According to optPBE-vdW, Mg2LaAg [F-43m] has a density of states within about 0.2 eV of the Fermi level of 0.611 states/eV per atom, a mean Fermi velocity of 3.498 10⁵ m/s, a shear modulus (Hill average) of 16.37 GPa, a Young's modulus (Hill average) of 43.78 GPa, an elastic constant C11 of 61.35 GPa and an elastic constant C12 of 36.67 GPa.
At the HSE06+BSE level, GaAl3N4 [C2/m] (biaxial ε∥ = -1.5%, (001) plane) shows a refractive index at 589 nm with excitons of 2.384.
According to hybrid DFT (HSE06), Sc2ZnIn [P4/mmm] (+2.25% [100]/[001] shear strain) has a lowest optical phonon at the zone centre (negative if imaginary) of 112.1 cm⁻¹.
At the optPBE-vdW level, zinc-blende AlP [F-43m] (biaxial ε∥ = +3%, (111) plane) shows an energy relative to the unstrained cell of 20.52 meV/atom and a mean in-plane stress, positive in tension of 5.033 GPa.
At the SG4 level, TiCu3 [P4/mmm] shows an energy of formation of -0.02 eV per atom.
According to HSE06+D3(BJ), HfTi3S3Se5 [P3m1] (remark: without LO-TO splitting) has a top optical phonon of 380 cm⁻¹.
According to hybrid DFT (HSE06), scheelite-type PbMoO4 has a theoretical band gap of 3.75 eV.
According to DFT (r2SCAN), In3Al2P2As3 [Imm2] (+4.5% [100]/[001] shear strain) has a lowest optical phonon at the zone centre (negative if imaginary) of 48.17 cm⁻¹.
According to B3LYP, ScKSe2 [R3m] has a theoretical smallest direct gap of 2.976 eV.
According to PET-OMat-S (machine-learned potential), Ag4Sn2S2TeSe3 [P1] has a bulk modulus of 42 GPa.
According to r2SCAN+SOC, Ge3Si2C [P3m1] has an energy of formation of 0.34 eV per atom.
At the optB86b-vdW level, infinite-layer CaCuO2 shows a density of states within about 0.2 eV of the Fermi level of 0.180 states/eV per atom and a mean Fermi velocity of 6.596 10⁵ m/s.
According to DFT (r2SCAN), Al6As5Sb [Pmm2] has a volume of 23.9 Å³ per atom.
According to DFT (PBEsol), L1₂-ordered Pt3Ag (ε_[110] = -1%, uniaxial) (remark: doubtful) has a density of states within about 0.2 eV of the Fermi level of 0.908 states/eV per atom.
At the MACE-MPA-0 (machine-learned potential) level, LaNiPdAs2 [I-4m2] (biaxial ε∥ = +1%, (110) plane) shows a volume of 18.8 Å³ per atom.
According to hybrid DFT (HSE06), LuSeO3F [P21/m] (lattice parameters set to InSeO3F values) has a theoretical band gap of 5.20 eV.
At the HSE06+D3 level, BeZnI2Br2 [C2] shows a highest zone-centre vibration of the computed cell of 494.4 cm⁻¹ and an energy of mixing from BeZnI4 and BeZnBr4 in the I222 structure of 3.229 meV/atom.
According to DFT (LDA), Ca2OTe [P4/nmm] has a lowest optical phonon at the zone centre (negative if imaginary) of 59.80 cm⁻¹.
At the hybrid DFT (HSE06) level, K2CdBr2Cl2 [C2/m] (biaxial ε∥ = -2.25%, (001) plane) shows a theoretical band gap of 4.55 eV.
At the DFT (PBEsol) level, naumannite (Ag2Se) shows a volume of 19.0 Å³ per atom. Experiment gives it a volume of 19.80 Å³/atom (diffraction).
At the hybrid DFT (HSE06) level, CoPSe [P213] (lattice parameters set to RhPSe values) shows a theoretical smallest direct gap of 1.982 eV.
According to hybrid DFT (HSE06), In4NAs3 [Amm2] has a volume of 24.8 Å³ per atom.
At the PET-OMAD-S (machine-learned potential) level, Ti3Mo3Si4 [Amm2] (remark: without LO-TO splitting) shows a top optical phonon of 476 cm⁻¹.
According to DFT (r2SCAN), CdCN2 [R-3m] (remark: doubtful: two programs disagree under PBEsol) has a mean lattice thermal conductivity at 300 K of 7.384 W/(m K), a lattice thermal conductivity along the c axis at 300 K of 9.656 W/(m K) and a mean lattice thermal conductivity at 300 K with a single isotope of each element of 7.450 W/(m K).
According to DFT (r2SCAN), LaSc2Ga3 [P4/mmm] has a lattice constant a of 3.470 Å, a lattice constant c of 10.52 Å, a density of 5.741 g/cm³, a mean distance to the nearest neighbour of 2.958 Å and a mean distance from Ga to its 13 nearest neighbours of 3.160 Å.
At the PET-OMAD-S (machine-learned potential) level, Si5C3Ge2 [I-4m2] shows a volume of 13.9 Å³ per atom.
At the PET-OMat-S (machine-learned potential) level, Mn2FeAl [F-43m] shows a lowest optical phonon at the zone centre (negative if imaginary) of 207.6 cm⁻¹.
At the hybrid DFT (HSE06) level, Hf4Au4InGa3 [P-43m] shows a highest zone-centre vibration of the computed cell of 193.0 cm⁻¹ and an energy of mixing from HfAuIn and HfAuGa in the F-43m structure of 9.506 meV/atom.
At the DFT (r2SCAN) level, AlVO4 [F-43m] (pressurized to 3 GPa) shows a volume of 20.4 Å³ per atom.
According to DFT (PBEsol), Ni2In3 [P-3m1] has a resistivity from phonons at 300 K (in the basal plane) of 6.424 μΩ cm, a resistivity from phonons at 300 K (along c) of 9.448 μΩ cm, an electron-phonon coupling constant λ of 0.158 and an electrons' mean free path at 300 K of 20.96 nm.
According to DFT (r2SCAN), CuZnBi [Cmcm] has a theoretical band gap of 0.00 eV.
At the hybrid DFT (HSE06) level, LaZn2AlGe [Imm2] shows a density of states within about 0.2 eV of the Fermi level of 0.240 states/eV per atom.